HSE06 predicts that SrGa<sub>4</sub>Se<sub>7</sub> (Pmn2<sub>1</sub>) has a theoretical band gap of 2.75 eV. r²SCAN, from the Fermi surface gives Li2BaPt (R3m) a mean plasma frequency of 2.05 eV. G0W0 with spin-orbit coupling predicts that Hf<sub>2</sub>ZrN<sub>4</sub> (Cmcm) has a theoretical band gap of 0.69 eV. r2SCAN gives SrWN3 (C2/m) a density of 6.86 g/cm³, an energy above competing phases of 71 meV/atom and a cohesive energy of 5.63 eV/atom. r2SCAN gives Zn<sub>2</sub>SiS<sub>4</sub> (I-4) (temperature: 300) a lattice thermal conductivity in its best direction at 300 K by the Boltzmann equation in r2SCAN of 11.26 W/(m K), a mean lattice thermal conductivity with one isotope of each element at 300 K by the Boltzmann equation in r2SCAN of 11.34 W/(m K), a share of the heat-carrying phonons' scattering that is by four-phonon collisions at 300 K by the Boltzmann equation in r2SCAN of 6.2 %, a free path beyond which half of the heat is carried at 300 K by the Boltzmann equation in r2SCAN of 205.3 nm, a lattice thermal conductivity along a at 300 K by the Boltzmann equation in r2SCAN of 11.26 W/(m K) and a lattice thermal conductivity along b at 300 K by the Boltzmann equation in r2SCAN of 11.26 W/(m K). r2SCAN gives ErV4Al8 (I4/mmm) a density of 4.48 g/cm³ and a states at Fermi level of 0.23 per eV per atom. DD-r²SCANH with spin-orbit coupling predicts that CuPt-ordered GaAlAs<sub>2</sub> has an excess of the least direct gap over the band gap by DD-r2SCANH of 0.00 eV. Eliashberg theory (on r²SCAN's linear response, with PBEsol's spin-orbit correction) predicts that TaW<sub>7</sub> (P4/mmm) has a Sommerfeld coefficient γ in r2SCAN, with any correction for spin-orbit coupling of 6.91 mJ/(mol K²), a superconducting temperature by anisotropic Eliashberg theory in r2SCAN, with any correction for spin-orbit coupling of 0.0 K, an electron-phonon coupling λ of 0.18, a superconducting temperature by isotropic Eliashberg theory in r2SCAN, with any correction for spin-orbit coupling of 0.0 K, a product of λ and the phonons' mean square energy in r2SCAN, with any correction for spin-orbit coupling of 74 meV² and a logarithmic mean energy of the phonons that couple of 18.8 meV. Experiment gives ScAs (Fm-3m) a formation enthalpy of -268 kJ/mol (298 K, thermochemical tables). PBEsol predicts that rock-salt ScAs (Fm-3m) has an energy of formation of -1.42 eV per atom. r2SCAN gives Rh2Zn3 (I4/mmm) a shear modulus of 68 GPa and a Young's modulus of 180 GPa. r²SCAN+U predicts that SrZnCr(PO4)2 (P-1) has a shear modulus of 43 GPa and a Young's modulus of 110 GPa. r2SCAN gives the (111) pyrochlore Nd<sub>2</sub>Pt<sub>2</sub>O<sub>7</sub> surface (remark: may be polar) a surface energy of 1.53 J/m².